Computed values

With r2SCAN+rVV10, we obtain for Cs2CaHgF6 in #225 a net magnetic moment μ of 0.00 μB/atom.
Calculations on Ta6PdPo in #63 with r2SCAN yield a volume per atom of 19.9 Å³/atom.
With r2SCAN, we obtain for Os2TaAl (331) in #225 an E_surf of 3.46 J m⁻².
With HSE06, we obtain for Tl2CaSe2 in #166 a calculated smallest direct band-gap energy Eg,dir of 1.69 eV and a calculated fundamental gap including spin–orbit effects of 1.28 eV.
With HSE06, we obtain for InS in #58 a volume per atom of 25.5 Å³/atom. In experiments on InS (Pnnm), the volume is 23.29 Å³/atom (diffraction).
With r2SCAN, we obtain for ordered Ta0.5Nb0.5C in #194 a modulus of elasticity in shear of 218 GPa and an elastic modulus (E) of 535 GPa.
With r2SCAN, we obtain for Mo3OS5 in #36 a modulus of elasticity in shear of 28 GPa and an elastic modulus (E) of 70 GPa.
Calculations on the (321) surface of BaCo2P4 in I4/mmm with r2SCAN yield a work function φ of 3.54 eV.
With HSE06, we obtain for MgZnGaS3Cl in #13 a calculated band-gap energy of 3.91 eV.
Calculations on LiIrO3 in C2/m with r2SCAN yield a volume per atom of 11.2 Å³/atom.
Calculations on CoNi2OsRh2Pt4 in #99 with r2SCAN (remark: the magnetic order is undecided) yield a largest atom-resolved magnetic moment of 2.23 Bohr magnetons, a magnetization of 0.00 T, an unsigned degree of spin polarisation at EF of 0.00 % and an energy change from FM to the most stable non-FM ordering of -2.1 meV per magnetic atom.
With HSE06, we obtain for dolomite CaMg(CO3)2 in R-3 a calculated band-gap energy of 7.21 eV.
With r2SCAN, we obtain for Ag7Ga8MoTe4S12 in #1 a calculated density of 5.08 g/cm³, an energy above the convex hull of competing phases of 130 meV/atom and an energy of cohesion of 3.37 eV atom⁻¹.
With r2SCAN+rVV10, we obtain for ordered CdTe0.5Se0.5 in #156 a modulus of elasticity in shear of 13 GPa and an elastic modulus (E) of 37 GPa.
With r2SCAN, we obtain for the (01-15) surface of MgMnO3 in R3c (remark: may be polar) an E_surf of 1.75 J m⁻².
Calculations on RbY7Te20 in #20 with r2SCAN+rVV10 yield a net magnetic moment μ of 0.00 μB/atom.